First-principles data

| crystal | space group | system | measured | functional | result |
|---|---|---|---|---|---|
| Zn3S2Se | P3m1 | +1.5% biaxial strain in the (0001) plane | - | PBE | cell volume per atom 21.8 Å3/atom |
| Hf2TaC2N | P-3m1 | - | - | PBEsol | DOS near E$_F$ (about ±0.2 eV) 0.249 states/eV per atom; ħω_p (directional average) 5.866 eV; basal-plane Drude plasma energy ħω_p 6.350 eV; Drude plasma energy ħω_p along the c axis 4.752 eV; ρ$_{0λ}$ averaged over transport directions 11.51 10⁻¹⁶ Ω m²; ρλ figure of merit for basal-plane transport 9.971 10⁻¹⁶ Ω m² |
| Ru9Rh | P-6m2 | +2.4% biaxial strain in the (0001) plane | - | PET-OMat-S (machine-learned potential) | cell volume per atom 14.3 Å3/atom |
| GaAs | P4/mmm, No. 123 | - | GaAs (F-43m): volume 22.59 Å³/atom (diffraction) | PBE | cell volume per atom 20.3 Å3/atom |